[HSE06@PBE] orthorhombic germanium monoselenide, atomically thin sheet, 2 monolayers: conduction band minimum below the vacuum level = 3.3 eV; vs expt.: GeSe (Pnma): electron affinity 4.27 eV (ionisation energy less the band gap)